DFT results

## ZrSiN2O (space group Cc)
DFT (PBEsol) results
Θ_D (elastic): 493.1 K

## SiO2 (space group P6322)
MACE-MPA-0+D3(BJ) (machine-learned potential) results
V/N: 15.7 Å3/atom
measured: SiO2 (P3221): volume 13.03 Å³/atom (diffraction)

## hexagonal zirconium vanadium sulfide ZrVS₄ (space group P-6m2, No. 187), with +1% equibiaxial strain applied parallel to (0001)
PBE+D3(BJ) results
near-Fermi-level density of states (DOS, window half-width ≈ 0.4 eV): 0.397 states/eV per atom
DOS spin polarization near E_F: -15.33 %
largest atomic spin magnetic moment: 0.756 μ_B

## TaSiC2 (space group P63mc)
PET-OMat-S (machine-learned potential) results
polycrystalline shear modulus in the Voigt-Reuss-Hill approximation: 82.34 GPa
E_VRH: 215.8 GPa
single-crystal elastic constant C11: 342.4 GPa
single-crystal elastic constant C12: 122.2 GPa
single-crystal elastic constant C13: 90.71 GPa
single-crystal elastic constant C33: 419.9 GPa

## orthorhombic tantalum oxide Ta₂O₅ (space group Cmmm, No. 65), oxygen-site nitrogen (site 3 of 3), 5% N-doped, under +0.8% (001) epitaxial strain
DFT (r2SCAN) results
net spin magnetic moment per cell: 1 μ_B
largest atomic spin magnetic moment: 0.577 μ_B

## hexagonal hafnium molybdenum nitride HfMoN₂ (space group P-6m2, No. 187), molybdenum-site vanadium, 25% V-doped
SCAN results
near-Fermi-level density of states (DOS, window half-width ≈ 0.4 eV): 0.511 states/eV per atom

## rhombohedral ordered Sc₀.₇₅Al₀.₂₅N (space group R-3m, No. 166), (11-20) face, thickness t = 4.6 Å
DFT (PBEsol) results
E_vac − E_F: 3.45 eV

## bridgmanite (MgSiO₃), neutral oxygen monovacancy (3-fold site), 40 atoms per supercell, pure elements as reference
DFT (PBEsol) results
E_f: 6.53 eV